Simulation summary

| compound | space group | method | remark | bulk modulus K [GPa] | experiment |
|---|---|---|---|---|---|
| AuRhCu2 | P4/mmm | HISS | doubtful: it relaxed to a cell whose proportions differ from the given one's by over 8% | 168 | - |
| PbCuAgGeS3Se | P1 | GGA-PBEsol | - | 35 | - |
| KAlSiO4 | I-4 | GGA-PBEsol | - | 55 | KAlSiO4 (P63): bulk modulus = 58.6 GPa (powder, synchrotron X-ray diffraction to 6.1 GPa at room temperature) |
| Hf2AlN MAX phase | P63/mmc | GGA-PBEsol | - | 164 | - |
| AuSeO3 | P-1 | r2SCAN+D3(BJ) | - | 26 | - |
| ScHf3O2S2 | P3m1 | GGA-PBEsol | - | 176 | - |
| CuAgGe2N2O2 | Pm | GGA-PBEsol | - | 72 | - |
| La2Zn3Al | Cm | GGA-PBEsol | - | 55 | - |
| Hf4AgCu | P4/mmm | GGA-PBEsol | - | 128 | - |
| Ag3HfF7 | Cm | GGA-PBEsol | - | 40 | - |
| KMgRhCl6 | P312 | PET-OMAD-S (machine-learned potential) | - | 22 | - |
| MgAsSe3 | R-3 | MACE-MPA-0+D3(BJ) (machine-learned potential) | - | 27 | - |
| TiTaGe | I4/mmm | GGA-PBEsol | - | 158 | - |
| BaCaF2Br2 | P4mm | GGA-PBEsol | - | 43 | - |
| Mg5HgSe4Te2 | P3m1 | SevenNet-0 (machine-learned potential) | - | 41 | - |
| Hf3S2Se3Te | P3m1 | HSE06+D3(BJ) | - | 41 | - |
| Cd2Zn4S3Te3 | P3m1 | SG4 | - | 55 | - |
| Ti2VMoC4 | R3m | GGA-PBEsol | - | 305 | - |
| SrNbSbO6 | Cm | GGA-PBEsol | - | 88 | - |
| Sc3TaO | Pm-3m | LDA | - | 127 | - |
| Au6In | P4/mmm | HSE | - | 114 | - |
| ScHfIr2 | Cmmm | GGA-PBEsol | - | 203 | - |
| ordered Hf0.75Ti0.25Sn2 | P422 | PET-OMat-S (machine-learned potential) | - | 59 | - |
| Cd3Pt4Cu | I4/mmm | PET-OMAD-S (machine-learned potential) | - | 168 | - |
| PbCdSnS3 | P3m1 | vdW-DF3-opt1 | - | 67 | - |
| Ga3Al2P4As | R3m | GGA-PBEsol | - | 82 | - |
| Lu2AsTe | R3m | SevenNet-0 (machine-learned potential) | - | 69 | - |
| Ca6STeSe4 | C2/m | GGA-PBEsol | - | 51 | - |
| As2Sb2S3 | R-3m | rVV10 | - | 41 | - |
| PdCu7 | Fm-3m | MACE-MPA-0 (machine-learned potential) | - | 137 | - |
| LiYPtSn | F-43m | GGA-PBEsol | - | 105 | - |
| Al2AsSb | Pmm2 | GGA-PBEsol | - | 61 | - |